Computed values

Ca2HfSnTe6 (space group #164) (at a pressure of 3 GPa) was studied in DFT-PBE, where its DOS within ~0.2 eV of EF equals 0.516 states/eV per atom.
TiW (space group #221) ((001) in-plane biaxial strain of +1%, no out-of-plane cell relaxation) was studied in PW91, where its DOS within ~0.2 eV of EF equals 1.738 states/eV per atom, its avg. Fermi velocity vF equals 4.310 10⁵ m/s, its strain energy equals 4.219 meV/atom and its ⟨σ∥⟩ (tension positive) equals 3.851 GPa.
ordered Cd0.5Zn0.5Te (space group #166) was studied in vdW-DF-C09, where its DOS within ~0.2 eV of EF equals 0.457 states/eV per atom and its avg. Fermi velocity vF equals 5.182 10⁵ m/s.
Within DFT-PBE, TiGa8 (space group I4/mmm) is found to have a DOS within ~0.2 eV of EF of 0.660 states/eV per atom.
Within DFT-PBEsol, Ru2PtPd2Ni3 (space group Pmm2) (on the lattice of Fe2PtPd2Ni3) is found to have a DOS within ~0.2 eV of EF of 1.529 states/eV per atom.
ZrTiPt2Si4 (space group #6) ((010) in-plane biaxial strain of +1.5%) was studied in MS2, where its DOS within ~0.2 eV of EF equals 0.337 states/eV per atom.
Within DFT-r2SCAN, HfZrWC (space group P-6m2) (-3% uniaxial strain along [0001], other dimensions held) is found to have a DOS within ~0.2 eV of EF of 0.774 states/eV per atom, a strain energy of 14.60 meV/atom and a σ (uniaxial, tension positive) of -9.790 GPa.
Within r2SCAN+rVV10, WSnS3Se (space group #156) is found to have a DOS within ~0.2 eV of EF of 0.248 states/eV per atom.
FeNbSe4 (space group P-6m2) (+2.4% biaxial strain in the (0001) plane) was studied in DFT-r2SCAN, where its DOS within ~0.2 eV of EF equals 0.664 states/eV per atom, its near-EF spin polarization equals -1.29 % and its maximum site-projected spin moment equals 2.650 μ_B.
β-MoB (space group Cmcm) (at 10 GPa) was studied in DFT-PBE, where its DOS within ~0.2 eV of EF equals 0.433 states/eV per atom and its avg. Fermi velocity vF equals 5.902 10⁵ m/s.
Within DFT (LDA), GaVS2Se2 (space group #115) ((001) in-plane biaxial strain of -1.5%) is found to have a DOS within ~0.2 eV of EF of 0.480 states/eV per atom, a near-EF spin polarization of 61.70 % and a maximum site-projected spin moment of 1.240 μ_B.
tin antimonide (SnSb) (space group #225) (fixed SnAs cell) was studied in DFT-PBEsol, where its DOS within ~0.2 eV of EF equals 0.347 states/eV per atom and its avg. Fermi velocity vF equals 15.48 10⁵ m/s.
Ru2AuGa (space group #123) was studied in LAK, where its DOS within ~0.2 eV of EF equals 1.261 states/eV per atom and its avg. Fermi velocity vF equals 3.191 10⁵ m/s.
HfSTe (space group #187) was studied in PBE+D3(BJ), where its DOS within ~0.2 eV of EF equals 0.515 states/eV per atom.
Within LDA (VWN), HfPt2Se6 (space group #164) is found to have a DOS within ~0.2 eV of EF of 0.127 states/eV per atom.
Within r2SCAN+rVV10, ScBP2 (space group #164) (at a pressure of 2.5 GPa) is found to have a DOS within ~0.2 eV of EF of 0.236 states/eV per atom.
Within DFT-PBEsol, indium(III) antimonide (InSb) (space group #123) is found to have a DOS within ~0.2 eV of EF of 0.534 states/eV per atom and an avg. Fermi velocity vF of 10.86 10⁵ m/s.
Within PBE+SOC, Hf4ZrC2N3 (space group Imm2) (+1% biaxial strain in the (001) plane) is found to have a DOS within ~0.2 eV of EF of 0.269 states/eV per atom.
VZrS2Se2 (space group #156) was studied in PBE+D3(BJ), where its DOS within ~0.2 eV of EF equals 0.351 states/eV per atom, its near-EF spin polarization equals 63.29 % and its maximum site-projected spin moment equals 1.156 μ_B.
Within DFT-PBEsol, Ni3Al (space group P4/mmm) (on the lattice of Cu3Al) is found to have a DOS within ~0.2 eV of EF of 0.957 states/eV per atom, an avg. Fermi velocity vF of 2.247 10⁵ m/s, a near-EF spin polarization of -47.73 % and a maximum site-projected spin moment of 0.260 μ_B. In the lab, unstrained Ni3Al (cubic Cu3Au type (L1_2), Pm-3m) shows an ordered moment of 0.075 μB (for Ni, magnetisation).
TaAsCl (space group R3m) (at 2 GPa) was studied in DFT-PBEsol, where its DOS within ~0.2 eV of EF equals 0.470 states/eV per atom.
Within DFT-PBEsol, Cr2AlB2 (space group Cmmm) (+0.5% biaxial strain in the (100) plane) is found to have a DOS within ~0.2 eV of EF of 0.484 states/eV per atom, a strain energy of 0.732 meV/atom and a ⟨σ∥⟩ (tension positive) of 2.593 GPa.
Within DFT-r2SCAN, CoAg (space group #156) is found to have a DOS within ~0.2 eV of EF of 0.532 states/eV per atom, an avg. Fermi velocity vF of 5.246 10⁵ m/s, a near-EF spin polarization of -49.70 % and a maximum site-projected spin moment of 1.954 μ_B.
Sr2TaSnO6 (space group P4/mmm) was studied in DFT-PBE, where its DOS within ~0.2 eV of EF equals 0.067 states/eV per atom.
TaNb2N3 (space group #187) ((0001) in-plane biaxial strain of +3%, no out-of-plane cell relaxation) was studied in DFT-PBEsol, where its DOS within ~0.2 eV of EF equals 0.118 states/eV per atom, its strain energy equals 46.44 meV/atom and its ⟨σ∥⟩ (tension positive) equals 22.00 GPa.
Within DFT-PBEsol, AlCoNi (space group #107) is found to have a DOS within ~0.2 eV of EF of 1.353 states/eV per atom, an avg. Fermi velocity vF of 1.935 10⁵ m/s, a near-EF spin polarization of -54.29 % and a maximum site-projected spin moment of 0.603 μ_B.
Nb3CoPd2Ge3 (space group #38) was studied in DFT-r2SCAN, where its DOS within ~0.2 eV of EF equals 0.698 states/eV per atom.
Within DFT-PBE, BaCaCr2O6 (space group P4/mmm) (-3% biaxial strain in the (001) plane) (remark: not the ground state) is found to have a DOS within ~0.2 eV of EF of 0.569 states/eV per atom and a near-EF spin polarization of 99.11 %.
TiTaO4 (space group #65) (at a pressure of 10 GPa) was studied in LAK, where its DOS within ~0.2 eV of EF equals 0.404 states/eV per atom, its near-EF spin polarization equals 70.66 % and its maximum site-projected spin moment equals 0.472 μ_B.
Within DFT-PBE, NbMo2 (space group #164) is found to have a DOS within ~0.2 eV of EF of 0.558 states/eV per atom.
SnCd2SeTe2 (space group #156) (fixed SnGe2SeTe2 cell) was studied in DFT (LDA), where its DOS within ~0.2 eV of EF equals 0.159 states/eV per atom.
Within PW91, WC-type niobium mononitride (space group #187) ((10-10) in-plane biaxial strain of -3.6%) is found to have a DOS within ~0.2 eV of EF of 0.125 states/eV per atom.